With DFT (r2SCAN), we obtain for Li2Mg2AlGaO6 in C2 (remark: without LO-TO splitting) a highest Γ-point phonon frequency of 627 cm^-1.

With PET-OMAD-S (machine-learned potential), we obtain for tetragonal CuSrO2 (biaxially strained by +1.6% in the (001) plane) (remark: without LO-TO splitting) a highest Γ-point phonon frequency of 450 cm^-1. As measured, unstrained CuSrO2 (Cmcm) has a highest zone-centre phonon of 580 cm⁻¹ (single crystal, polarized far-infrared reflectivity fit).

With hybrid DFT (HSE06), we obtain for MoP (molybdenum monophosphide) in Pnma (remark: without LO-TO splitting) a highest Γ-point phonon frequency of 428 cm^-1. Experimentally, MoP (P-6m2) has a highest zone-centre phonon of 409 cm⁻¹ (single crystal, Raman at room temperature).

Calculations on IrMo3 in Pm-3n with DFT (r2SCAN) (remark: without LO-TO splitting) yield a highest Γ-point phonon frequency of 270 cm^-1.

With DFT (r2SCAN), we obtain for BaAs in P-6m2 (remark: without LO-TO splitting) a highest Γ-point phonon frequency of 190 cm^-1.

With DFT-PBEsol, we obtain for AuAg2Y2Ca in I4mm (remark: without LO-TO splitting) a highest Γ-point phonon frequency of 196 cm^-1.

With DFT (r2SCAN), we obtain for Ga3V2Nb in C2/m (remark: without LO-TO splitting) a highest Γ-point phonon frequency of 279 cm^-1.

Calculations on Li2SiSSe2 in Imm2 (using the Li2GeSSe2 cell parameters) with DFT (r2SCAN) (remark: without LO-TO splitting) yield a highest Γ-point phonon frequency of 487 cm^-1.